{"formula": "NaCl-type sodium bromide", "case": "+4.5% biaxial strain in the (001) plane, other dimensions held", "xc": "GGA-PBEsol", "remark": "without LO-TO splitting", "maximum zone-center phonon frequency (no LO-TO splitting) [1/cm]": 140, "measured": "NaBr (Fm-3m): highest zone-centre phonon 135 cm⁻¹ (film, far-infrared transmission)"}
{"formula": "LaAu", "sg": "Cmcm, orthorhombic", "xc": "PET-OMat-S (machine-learned potential)", "remark": "without LO-TO splitting", "maximum zone-center phonon frequency (no LO-TO splitting) [1/cm]": 112}